First-principles data

* SnAuSc (space group P-62m, no. 189): HSE12s average volume per atom 21 Å³ per atom [measured: SnAuSc (F-43m): volume 22.04 Å³/atom (diffraction)]
* AlLiCs₂H₆ (space group Fm-3m, no. 225): LAK average volume per atom 16 Å³ per atom
* InTi₃ (space group P4/mmm, no. 123): rev-vdW-DF2 average volume per atom 18 Å³ per atom
* CuRuC₅N₆O (space group I4mm, no. 107): PET-OMat-S (machine-learned potential) average volume per atom 21 Å³ per atom
* Bi₂ZrHf₃As₂ (space group P3m1, no. 156): PBEsol average volume per atom 22 Å³ per atom
* Ti₂YLiO₆ (space group R3, no. 146): PBEsol average volume per atom 11 Å³ per atom
* AlCu₂Ti (space group P6₃/mmc, no. 194), -1.5% (0001) biaxial strain: r2SCAN-L average volume per atom 14 Å³ per atom [measured: unstrained AlCu2Ti (Fm-3m): volume 13.66 Å³/atom (diffraction)]
* TiNiCu2 (space group P21/m), +0.5% biaxial strain in the (001) plane: r2SCAN average volume per atom 12 Å³ per atom
* Ir₄Sb₄TeS₃ (space group R3, no. 146): LAK average volume per atom 21 Å³ per atom
* Pt₄Rh₃ (space group Immm, no. 71): r2SCAN average volume per atom 15 Å³ per atom
* Nb2NiBi (space group P21/m): HSE06 average volume per atom 18 Å³ per atom
* RuPt2Ni2Ga5 (space group P4mm): PET-OMat-S (machine-learned potential) average volume per atom 14 Å³ per atom
* Al₂TaZr₃C₂ (space group P-3m1, no. 164): r2SCAN average volume per atom 17 Å³ per atom
* SiGeS4 (space group C2): MACE-MPA-0 (machine-learned potential) average volume per atom 24 Å³ per atom
* GaCoRuZr (space group F-43m, no. 216): MACE-MPA-0 (machine-learned potential) average volume per atom 15 Å³ per atom
* SnIrMnHf (space group F-43m, no. 216): HSE06 average volume per atom 16 Å³ per atom
* Ti₄O₅ (space group I4/m, no. 87): PET-OMat-S (machine-learned potential) average volume per atom 10 Å³ per atom
* MgAu₃ (space group I4/mmm, no. 139), uniaxial strain ε = +2% along [001]: PBEsol average volume per atom 17 Å³ per atom [measured: unstrained MgAu3 (Cmcm): volume 16.92 Å³/atom (diffraction)]
* CrSrF₄ (space group I4/mcm, no. 140), spin-polarized, FM: r2SCAN average volume per atom 15 Å³ per atom [measured: CrSrF4 (I4/mcm): volume 14.64 Å³/atom (diffraction)]
* MgSr₂O₂I₂ (space group C2/m, no. 12), +2% (001) biaxial strain: r2SCAN average volume per atom 26 Å³ per atom
* Sr2TiPbO6 (space group R-3): r2SCAN average volume per atom 13 Å³ per atom
* Hg₃Cd₂S₂Se₃ (space group Cm, no. 8), -1.2% (100) biaxial strain: Stillinger-Weber (force field) average volume per atom 26 Å³ per atom
* CrMn₂ZnO₆ (space group R3, no. 146): CHGNet 0.3.0 (machine-learned potential) average volume per atom 10 Å³ per atom
* HgCu₂SiSe₂Te₂ (space group Aem2, no. 39): r2SCAN average volume per atom 25 Å³ per atom